DFT results

Crystal	Space group	Functional	Volume [Å³/atom]	observed
Tl3ErSb2S6	C2/m	r2SCAN+rVV10	25.4	-
tetragonal BaPtGaAl2	I4mm, tetragonal	r2SCAN	21.8	-
orthorhombic La5YAl6	Immm, orthorhombic	r2SCAN	26.9	-
orthorhombic Y2Pd3P	Fmmm, orthorhombic	r2SCAN	19.6	-
tetragonal MgNi5Al4	P4/mmm, tetragonal	r2SCAN	12.2	-
YIrCuSi2	I-4m2	r2SCAN	16.1	-
Ba3SrBi2S	Immm	r2SCAN+rVV10	42.0	-
trigonal RbNa(BH4)2	P3m1, trigonal	r2SCAN	12.1	-
Pb2Al2Si2O9	Pbcn	r2SCAN	12.0	volume 11.97 Å³/atom (diffraction)
Pt12In3Sn	P4/mmm	r2SCAN	16.2	-
rhombohedral CsIn2NpBr6	R3, rhombohedral	r2SCAN+rVV10	38.7	-
RbBaCrS4	P21/m	r2SCAN+rVV10	27.3	-
La2CuZnAs2O2	P-4m2	r2SCAN	18.6	-
orthorhombic LaYMg14	Amm2, orthorhombic	r2SCAN	24.7	-
rhombohedral Ni3Zn4	R-3m, rhombohedral	r2SCAN	12.7	-
cubic Ti4Ru7Sb6	Im-3m, cubic	r2SCAN	17.3	-